DFT results

* Sr3As2 (strontium arsenide) [Immm], (010) surface, 8.9 Å thin film: r2SCAN+rVV10 ionisation energy 3.19 eV
* intermetallic Mg3Ni2PdGa3 [P-6]: r2SCAN+rVV10 density of states within about 0.4 eV of the Fermi energy 0.429 states/eV per atom
* KNa2VO4 [I-42m]: GW (G₀W₀@PBEsol) computed lowest direct bandgap 7.104 eV
* BeBaPH(11-20) surface [P3m1], 17.9 Å thin film: PBEsol+D3(BJ) electron affinity (EA) 2.35 eV
* intermetallic TiMo [Pmmn], neutral Ti_Mo defect (8-fold site), calculated in a cell of 32 atoms: optB88-vdW density of states within about 0.4 eV of the Fermi energy 1.104 states/eV per atom
* MgCd4S3Se2 [Cm], Mn substituting for Cd (next to 4 Se), 1 in 12: PBEsol total spin moment ms of the cell 5 μB, largest local spin magnetic moment μ_spin 4.178 μB
* intermetallic Sr3Pd8Au [C2/m], neutral Pd_Sr defect (16-fold site), 36-atom cell, chemical potentials of the pure elements: SevenNet-l3i5 (machine-learned potential) energy of formation 2.26 eV
* La2GeI2 [R-3m]: rev-vdW-DF2 a-axis lattice constant 4.455 Å, lattice constant c 32.37 Å, mass per unit volume 5.411 g/cm3, mean nearest-neighbour (NN) spacing 3.160 Å, mean layer spacing 10.79 Å; vs experimental value: a = 4.465, c = 32.591 Å (3-layer polytype, diffraction)
* TiHf2S5Se, neutral Se_S defect (site 2 of 5) in a sheet, calculated in a cell of 27 atoms: r2SCAN electron affinity (EA) 5.51 eV
* La3PSe2 [C2/m]: PBEsol bulk modulus 77 GPa
* intermetallic Pt5PdCu4(110) surface [P4/mmm], 7.7 Å thin film: PET-OMat-S (machine-learned potential) surface formation energy 1.75 J m⁻²
* Cs3F2Cl [P-3m1], (10-10) surface, 15.2 Å film: r2SCAN ionisation energy 5.67 eV
* Ca2AlGaO5 (calcium aluminum gallium oxide) [P1]: r2SCAN mass per unit volume 4.036 g/cm3, mean nearest-neighbour (NN) spacing 1.941 Å, a-axis lattice constant 5.296 Å, unit-cell parameter b 5.498 Å, lattice constant c 8.191 Å, Ga–neighbour distance averaged over the 4 closest atoms 1.901 Å
* MgHfTi2O7 (magnesium hafnium titanium oxide) [C2], neutral Vac_O defect (site 3 of 4), 33-atom cell, chemical potentials of the pure elements: r2SCAN energy of formation 6.05 eV
* CsK2RhO2 (cesium potassium rhodium oxide) [I4/mmm], neutral K_Cs defect, calculated in a cell of 30 atoms: HISS computed width of the largest electronic gap close to EF 2.969 eV, computed E_LUMO − E_HOMO 2.969 eV, total spin moment ms of the cell 10 μB, largest local spin magnetic moment μ_spin 1.318 μB
* intermetallic BaSrBi [P4/nmm]: PET-OMat-S (machine-learned potential) volume 43.6 Å³ per atom
* Zr2PtGe2 (zirconium platinum germanide) [C2/m]: r2SCAN a-axis lattice constant 10.11 Å, unit-cell parameter b 4.083 Å, lattice constant c 9.885 Å, mass per unit volume 9.570 g/cm3, mean nearest-neighbour (NN) spacing 2.600 Å, angle between the a and c axes of the conventional cell 117.2 °
* intermetallic Ta2VMo3(110) surface [P4/mmm], 8.9 Å thin film: HSE06 vacuum work function 4.71 eV
* Al4In3As4Sb3 [P1], neutral Sb_In defect (next to 4 Sb), calculated in a cell of 42 atoms: r2SCAN+D4 (remark: doubtful: the k-points may have missed a band edge, or a crossing of bands) computed E_LUMO − E_HOMO 0.190 eV
* Sb4As2Se2S [C2/m]: PBEsol density of states within about 0.4 eV of the Fermi energy 0.197 states/eV per atom
* intermetallic Y5Pd2Ag [Fmmm], neutral Vac_Pd defect, calculated in a cell of 32 atoms: optB88-vdW density of states within about 0.4 eV of the Fermi energy 1.204 states/eV per atom
* BaZnSi (barium zinc silicide) [P63/mmc]: PBEsol volume 25.8 Å³ per atom; vs experimental value: volume = 26.90 Å³/atom (diffraction)
* Al4Ga3PAs6 [Cm], Si_Ga defect (next to 2 As and 2 P), 1 out of 6: r2SCAN (remark: doubtful) substitution energy 1.64 eV
* intermetallic Mn2AgAl3(110) surface [P4/mmm], 7.8 Å thin film: PBEsol vacuum work function 4.68 eV